{"compound": "HfTi2Au2NiAl3", "space_group": "Amm2", "method": "r2SCAN-L", "atomic volume [Å³ per atom]": 16.4}
{"compound": "NiAs-type nickel(II) sulfide", "observed": "volume 13.60 Å³/atom (diffraction)", "method": "LDA", "atomic volume [Å³ per atom]": 12.4}
{"compound": "Cu5 Ni1 Sb3 Sn3", "space_group": "R3, #146", "method": "PBEsol", "atomic volume [Å³ per atom]": 18.3}
{"compound": "Hg6 S5 Se1", "space_group": "Pmm2, #25", "method": "HSE06", "atomic volume [Å³ per atom]": 26.6}
{"compound": "aluminum monoxycarbide", "space_group": "P-4m2, #115", "method": "r2SCAN", "atomic volume [Å³ per atom]": 11.1}
{"compound": "Nb1 W3", "space_group": "Immm, #71", "system": "under 6 GPa", "method": "PBEsol", "atomic volume [Å³ per atom]": 15.7}
{"compound": "Bi8 S9 Te3", "space_group": "Pm, #6", "method": "rVV10", "atomic volume [Å³ per atom]": 28.7}
{"compound": "Sc1 Ta2 Zn6", "space_group": "P6/mmm, #191", "method": "r2SCAN", "atomic volume [Å³ per atom]": 15.5}
{"compound": "Cd1 P3 Pb2 Sb1 Zn1", "space_group": "P1, #1", "system": "under 8 GPa", "method": "PBEsol", "atomic volume [Å³ per atom]": 23.8}
{"compound": "3R beta-CuCNS", "space_group": "R3m", "observed": "CuCNS (Pbca): volume 16.53 Å³/atom (diffraction)", "method": "r2SCAN", "atomic volume [Å³ per atom]": 17.0}
{"compound": "Cu2 Mg1 Se3 Sn1 Te1", "space_group": "Cm, #8", "method": "PBEsol", "atomic volume [Å³ per atom]": 24.9}
{"compound": "Al1 Co1 Ir1 Ta1", "space_group": "R3m, #160", "method": "N12", "atomic volume [Å³ per atom]": 14.0}
{"compound": "In1 Pt6 Si1", "space_group": "P4/mmm, #123", "method": "HSE06", "atomic volume [Å³ per atom]": 15.2}
{"compound": "Ba2 I6 Rb1 Tl1", "space_group": "R3, #146", "method": "optB88-vdW", "atomic volume [Å³ per atom]": 52.9}
{"compound": "Mg5 S1 Te4", "space_group": "R3m, #160", "method": "HSE06", "atomic volume [Å³ per atom]": 31.4}
{"compound": "Ge1 S4 Sc2", "space_group": "R-3m, #166", "method": "LDA", "atomic volume [Å³ per atom]": 21.0}
{"compound": "Be1 Bi1 Ca2 Sb1", "space_group": "Cmc2_1, #36", "method": "PET-OMAD-S+D3(BJ) (machine-learned potential)", "atomic volume [Å³ per atom]": 24.9}
{"compound": "PdNiP", "space_group": "P-62m", "method": "MACE-MPA-0 (machine-learned potential)", "atomic volume [Å³ per atom]": 12.7}
{"compound": "Cd1 Mg2 O4 Zn1", "space_group": "I-4, #82", "method": "MACE-MPA-0 (machine-learned potential)", "atomic volume [Å³ per atom]": 13.3}
{"compound": "Ge2 I6 Mg1", "space_group": "C2/m, #12", "method": "LDA", "atomic volume [Å³ per atom]": 33.0}
{"compound": "Ga1 Ir1 Mo4 Nb2", "space_group": "Pm, #6", "method": "PET-OMAD-S (machine-learned potential)", "atomic volume [Å³ per atom]": 15.5}
{"compound": "Pb4 S3 Se2 Sn1", "space_group": "Imm2, #44", "method": "r2SCAN", "atomic volume [Å³ per atom]": 27.4}
{"compound": "strontium peroxide", "space_group": "Pna2_1, #33", "observed": "SrO2 (I4/mmm): volume 13.76 Å³/atom (diffraction)", "method": "PBEsol", "atomic volume [Å³ per atom]": 14.5}
{"compound": "F6 Li1 Na1 Zr1", "space_group": "P312, #149", "method": "HSE06", "atomic volume [Å³ per atom]": 13.7}